PBE gives ordered Hf0.5Ti0.5N [Pmmn, No. 59] a min. optical phonon freq. at Γ (imag. as negative) of 121.1 1/cm. MACE-MPA-0 (machine-learned potential) predicts that KLaRu2O6 [Amm2, No. 38] (biaxially strained by +2.4% in the (001) plane) has a min. optical phonon freq. at Γ (imag. as negative) of 84.53 1/cm. PET-OMat-S+D3(BJ) (machine-learned potential) gives t-Te (biaxially strained by -3% in the (0001) plane) a min. optical phonon freq. at Γ (imag. as negative) of 73.92 1/cm. PBEsol gives Sc2InN3 [P-3m1, No. 164] (biaxially strained by -1% in the (10-10) plane) a min. optical phonon freq. at Γ (imag. as negative) of 80.16 1/cm, a one-third of the trace of the high-frequency dielectric tensor of 9.649 and a polarization-averaged long-wavelength refractive index of 3.106. r²SCAN predicts that PbSiGe2 [P-4m2] has a min. optical phonon freq. at Γ (imag. as negative) of 67.35 1/cm. PET-OMat-S (machine-learned potential) predicts that NbBGe2 [P3m1] (on the lattice of VBGe2) has a min. optical phonon freq. at Γ (imag. as negative) of 147.0 1/cm. PBE predicts that hexagonal delafossite ScCuO2 (biaxially strained by +1.6% in the (0001) plane) has a min. optical phonon freq. at Γ (imag. as negative) of 50.74 1/cm and a one-third of the trace of the high-frequency dielectric tensor of 5.810. PBE gives a sheet of Sn2PtS4Se2 (-1.6% biaxial strain in its plane) a min. optical phonon freq. at Γ (imag. as negative) of 52.65 1/cm. MACE-MPA-0+D3(BJ) (machine-learned potential) gives CdCl2 [R-3m, No. 166] ([1-100]–[0001] shear strain: +3%) a min. optical phonon freq. at Γ (imag. as negative) of 118.4 1/cm. PET-OMAD-S (machine-learned potential) gives AuCu3-type YIn3 a min. optical phonon freq. at Γ (imag. as negative) of 93.84 1/cm. LDA gives MgZnO2 [R-3m] a min. optical phonon freq. at Γ (imag. as negative) of 173.0 1/cm. Experiment gives SiO2 (P43212) an electronic permittivity of 2.2 (along c). PBEsol gives low cristobalite (SiO2) a min. optical phonon freq. at Γ (imag. as negative) of 45.20 1/cm and a one-third of the trace of the high-frequency dielectric tensor of 2.254. MACE-MPA-0 (machine-learned potential) predicts that BaFe2PBi [I4mm] has a min. optical phonon freq. at Γ (imag. as negative) of 78.65 1/cm. rigid-ion Morse (force field) gives ordered Ge0.5Si0.5O2 [Cmmm, No. 65] (+2% strain along [001], no Poisson relaxation) a min. optical phonon freq. at Γ (imag. as negative) of 113.2 1/cm. PBE gives a sheet of TiSSe a min. optical phonon freq. at Γ (imag. as negative) of 119.6 1/cm. PBEsol gives Si3CO8 [C2, No. 5] a min. optical phonon freq. at Γ (imag. as negative) of 75.99 1/cm.